Simulation summary

Crystal  Space group  Case  Functional  Remark  Result  measured
C₄H₁₀N₂O₄  P2₁2₁2₁  -  r²SCAN+D3(BJ)  -  volume 8 Å³ per atom  volume = 8.11 Å³/atom (diffraction)
Pd₄S  P4̄2₁c  -  mBEEF  -  density of states within about 0.4 eV of the Fermi level 0.552 states/eV per atom  -
Y₃NbO₇  Pnma  at the lattice parameters of La₃NbO₇  DFT-PBEsol  without LO-TO splitting  highest zone-center phonon frequency 845 cm⁻¹  -
FeSn₂  I4/mcm  +3% [100]/[001] shear strain  DFT-PBEsol  -  mean distance to the nearest neighbour 2.687 Å; shortest distance from Sn to its first shell of neighbours 2.716 Å; longest distance from Sn to its first shell of neighbours 3.417 Å  -
VHf3S4Te4  P3m1  -  r²SCAN+rVV10  doubtful: the cell's symmetry or starting geometry may have kept it from a lower structure  mean distance to the nearest neighbour 2.642 Å  -
Na2HgSiSSe3  Cm  on the lattice of Ag2HgSiSSe3  DFT-HSE06  -  theoretical band gap 1.9 eV  -
MoOs₃  Pmmn  -  HSE12s+SOC  -  density of states within about 0.2 eV of the Fermi level 0.685 states/eV per atom  -
Ca₂OsBiO₆  R3̄  biaxially strained by -2% in the (0001) plane  SevenNet-0 (machine-learned potential)  -  energy relative to the unstrained cell 7.785 meV/atom; mean in-plane stress, positive in tension -4.447 GPa  -
Y₄Ga₃Sn  Pmm2  -  vdW-DF-C09  -  theoretical band gap 0.0 eV  -
Y₂Ir₂Co  Immm  under an applied pressure of 10 GPa  N12  -  volume 18 Å³ per atom  -
Pb₂SnSTe₂  I4/mmm  under an applied pressure of 1.5 GPa  DFT-HSE06  -  lattice constant a 4.437 Å; lattice constant c 18.63 Å; density 7.429 g/cm³; mean distance to the nearest neighbour 3.011 Å; shortest distance from Pb to its first shell of neighbours 2.899 Å; longest distance from Pb to its first shell of neighbours 3.292 Å  -
PbSi₄O₉  C2  -  r²SCAN+rVV10  -  volume 11 Å³ per atom  -
PdAu₂In₄  R3̄m  -  DFT-HSE06  doubtful: it includes the strain energy of another functional's geometry  formation energy -0.3 eV per atom  -
Ga₃AlN₂As₂  Pm  -  DFT-PBEsol  -  volume 16 Å³ per atom  -
Al₃SbAs₂  P3̄m1  P3m1 ordering, 17% unlike pairs  TPSS  doubtful: it includes the strain energy of another functional's geometry  energy relative to the P-3m1 order with 33% unlike pairs 7.012 meV/atom  -
Hf₅TiRh₈In₂  P2/m  biaxially strained by +1.2% in the (100) plane  DFT-r2SCAN  -  density of states within about 0.4 eV of the Fermi level 0.642 states/eV per atom; energy relative to the unstrained cell 3.688 meV/atom; mean in-plane stress, positive in tension 2.907 GPa  -
C6Cl3F3  C2/c  -  SCAN+rVV10  doubtful: it includes the strain energy of another functional's geometry  formation energy -0.6 eV per atom  -
RbAlI₄O₁₂  C2  -  DFT-HSE06  -  mean distance from the Al site to its 4 nearest neighbours 1.901 Å  -
Ag₂CuS₂  P2₁/c  -  WC  -  density of states within about 0.2 eV of the Fermi level 0.375 states/eV per atom  -
In₂AlB₂N₅  Cm  -  DFT-PBEsol  -  hole mass (harmonic mean over directions) 1.070 m_e  -
Rh₅Fe  P4/mmm  -  rMS-RPBEl  not the ground state  density of states within about 0.2 eV of the Fermi level 1.188 states/eV per atom; spin polarisation near the Fermi level 2.36 %; largest spin moment on one atom 2.798 μB  -
ZrMoN₂  P4/mmm  -  PBEsol+DMFT  -  theoretical band gap 0.0 eV  -
K₂TiBr₄I₂  C2/m  under an applied pressure of 1.5 GPa  DFT-r2SCAN  -  hole mass (harmonic mean over directions) 1.036 m_e; median energy of the optical transitions 4.187 eV  -
HgSnSeTe  P3m1  -  SCAN  doubtful: it includes the strain energy of another functional's geometry  formation energy -0.1 eV per atom  -